Computed values

- Cs2CaH2Cl2 in P4/mmm: PBE+D3(BJ) hole mass (harmonic mean over directions) 3.317 m_e
- CuPt-ordered GaAlAs2 in R3m, +1.2% uniaxial strain along [0001]: DFT-PBE volume 23.8 Å³/atom
- Rb2MgC2O6 in R-3m: MACE-MPA-0 (machine-learned potential) formation energy -2.03 eV/atom
- ZrTa2TiSi4 in Pmmm: DFT-PBEsol formation energy -0.44 eV/atom
- Pb3SnTi2O9 in Pmm2: HSE03 calculated smallest direct gap 2.889 eV
- MnAl4 in Im-3m: DFT-PBE largest spin moment on one atom 1.020 μB
- TiPd in Pmma, at 9 gigapascals: EAM (force field) volume 15.7 Å³/atom [observed: TiPd (Pm-3m) at ambient pressure: volume = 16.08 Å³/atom (diffraction)]
- Sr2TiSnO6 in Pmm2: DFT-PBE (remark: without LO-TO splitting) highest zone-center phonon 732 cm-1
- FePS3 in C2/m, +1.2% biaxial strain in the (001) plane: DFT-HSE06 (remark: not the ground state) calculated band gap 2.67 eV
- Ga2AlAs2Sb in Cm, uniaxial [001] strain of -2.25%: DFT-PBE volume 25.4 Å³/atom
- MnCoNi6 in P4/mmm: PET-OMat-S (machine-learned potential) (remark: without LO-TO splitting) highest zone-center phonon 280 cm-1
- TiHf2C2N in P3m1: MACE-MPA-0 (machine-learned potential) bulk modulus 266 GPa
- PtCoGeSi in Pmc21, uniaxial [100] strain of -1.5%: revPBE calculated band gap 0.00 eV
- TaNbS5 in P2/m: MACE-MPA-0 (machine-learned potential) lowest optical phonon at the zone centre (negative if imaginary) -28.62 cm⁻¹
- AlB2-type VB2, biaxially strained by -2% in the (0001) plane: DFT-r2SCAN lowest optical phonon at the zone centre (negative if imaginary) 494.8 cm⁻¹
- ZrPCl in P-4m2: TPSS electron effective mass 0.25 m_e
- PtPdFe2 in P4mm: PET-OMat-S (machine-learned potential) volume 13.9 Å³/atom
- ScInSn in F-43m: PET-MAD-S 1.6 (machine-learned potential) volume 26.3 Å³/atom
- Ga2AlBAs4 in Cm: DFT-r2SCAN density 4.863 g/cm³, mean distance to the nearest neighbour 2.272 Å, lattice constant a 12.76 Å, lattice constant b 3.846 Å, lattice constant c 6.729 Å, β of the conventional cell 99.56 °
- HfO2 in P42/nmc: DFT-PBE static dielectric constant 136.7 [observed: HfO2 (phase not stated): static permittivity = 25 (gate dielectric)]
- GaAlPSb in Pmm2: DFT-PBEsol shear modulus (Hill average) 37.14 GPa, Young's modulus (Hill average) 93.81 GPa, Poisson's ratio (Hill average) 0.263, Vickers hardness (empirical estimate) 5.608 GPa, longitudinal speed of sound in a polycrystal 5.209 km/s
- CuSn2ZnO4 in P4mm, at 2 gigapascals: MS2 density of states within about 0.2 eV of the Fermi level 0.203 states/eV per atom
- AlB7N8 in P-6m2: DFT (LDA) calculated smallest direct gap 3.676 eV
- PbVN2 in R-3m: DFT-PBEsol (remark: doubtful) density of states within about 0.2 eV of the Fermi level 0.336 states/eV per atom
- CuGaSe2 in Pmn21, biaxially strained by -1% in the (100) plane: DFT (LDA) volume 20.9 Å³/atom [observed: unstrained CuGaSe2 (I-42d): volume = 21.76 Å³/atom (293 K, diffraction)]
- BaNi2GeSn in I4mm: DFT-PBE formation energy -0.41 eV/atom
- Ga2Al2PAs3 in Cm: DFT-PBEsol hole mass (harmonic mean over directions) 0.178 m_e
- high quartz (SiO2), at 5 gigapascals: DFT-PBE electron effective mass 0.52 m_e [observed: SiO2 (amorphous): electron mass = 0.5 m_e (film, tunnelling effective mass, thermally grown thin oxide, Fowler-Nordheim tunnelling)]
- Ca2H2ClBr in P4mm: PBE+D3(BJ) calculated smallest direct gap 3.985 eV
- hexagonal La2O2S in P-3m1, biaxially strained by +1.5% in the (0001) plane: GW (G0W0@PBE) calculated smallest direct gap 5.357 eV
- KAgBr2 in P-3m1: PET-MAD-S 1.6 (machine-learned potential) volume 29.3 Å³/atom
- PtMoS2Te2 in P3m1: rVV10 density 7.480 g/cm³, mean distance to the nearest neighbour 2.574 Å, lattice constant a 3.494 Å, lattice constant c 12.81 Å, mean distance from the Pt site to its 6 nearest neighbours 2.636 Å